DFT results

At the HSE level, triclinic RhGeF<sub>6</sub> (P-1, triclinic) shows a calculated E<sub>gap</sub> of 3.33 eV.
At the r²SCAN+rVV10 level, IrAuSn2 (P-3m1) shows a net magnetic moment μ of 0.00 μB/atom.
According to r²SCAN, trigonal La<sub>4</sub>Pt<sub>6</sub>O<sub>19</sub> (P-3m1, trigonal) has an enthalpy of formation of -1.62 eV/atom.
According to band alignment (HSE06, as a correction to r²SCAN+rVV10), the (0001) trigonal WSeS surface (P-3m1, trigonal) (remark: about 0.7 eV less on a face of like energy) has a band-edge overpotential for oxygen evolution χ(O₂) at pH 7 (HSE06) of 0.13 eV.
At the r²SCAN+D4 level, triclinic Sc<sub>3</sub>Ta<sub>2</sub>S<sub>10</sub> (P-1, triclinic) (no spin) shows an enthalpy of formation of -1.55 eV/atom.
Measurements on TiO2 (P42/mnm) find an ionisation energy of 7.36 eV (single crystal, (001) face, photoelectron spectroscopy). At the r²SCAN+rVV10 level, the (001) TiO<sub>2</sub>-B surface shows a valence band maximum below the vacuum level of 7.23 eV.
At the HSE level, trigonal SrPbTe<sub>2</sub> (P-3m1, trigonal) shows a calculated direct band gap of 1.60 eV and a calculated band gap in the presence of spin-orbit coupling of 0.72 eV.
At the HSE06+D3 level, BiBS3 (R-3) shows a V/N of 21.6 Å^3/atom.
According to r²SCAN, the (0001) rhombohedral Ti<sub>9</sub>In<sub>4</sub>C<sub>6</sub> surface (R-3m, rhombohedral) has a vacuum work function of 4.19 eV.
According to HSE, tetragonal Li<sub>2</sub>CdSnTe<sub>4</sub> (I-42m, tetragonal) has a calculated E<sub>gap</sub> of 1.61 eV.
At the the study of doping limits (r²SCAN+rVV10, against HSE06's band edges) level, monoclinic LiAgF<sub>4</sub> (C2/c, monoclinic) shows a lowest Fermi level attainable by p-type doping, referenced to the VBM of 0.43 eV and an n-type doping limit (E<sub>CBM</sub> − E<sub>F</sub>) of -0.25 eV.
As measured, Mg2TiO4 (cubic, Fd-3m) has a density of 3520 kg/m³, or 3.52 g/cm³. According to HSE, orthorhombic Mg<sub>2</sub>TiO<sub>4</sub> (Pnma, orthorhombic) has a calculated direct band gap of 6.33 eV, a theoretical density of 3.40 g/cm3 and a decomposition energy (negative if stable) of 64 meV/atom.